Computed values

C4N5S3 [#2], P = 2 GPa; HSE06+D3(BJ); near-Fermi-level density of states (DOS, window half-width ≈ 0.4 eV): 0.129 states/eV per atom
ordered Sn0.5Si0.5As [#122]; r2SCAN; R(589 nm): 53.63 %; RI at 589 nm: 3.976; extinction coefficient at 589 nm: 3.089; RI at 193 nm: 0.965; extinction coefficient at 193 nm: 2.249
TiFeCoIn [F-43m]; r2SCAN; near-Fermi-level density of states (DOS, window half-width ≈ 0.2 eV): 0.246 states/eV per atom; average vF: 1.831 10⁵ m/s; modulus of rigidity (Hill average): 105.0 GPa; polycrystalline Young's modulus (Hill): 265.3 GPa; single-crystal elastic constant C11: 316.9 GPa; single-crystal elastic constant C12: 121.5 GPa
MnGaGe [#129], +3.6% (001) biaxial strain; LDA+SOC; magnetization M: 0.47 Bohr magnetons per atom; vs observed: unstrained MnGaGe (P4/nmm): saturation moment per atom = 0.5533 μB (4.2 K, saturation magnetization)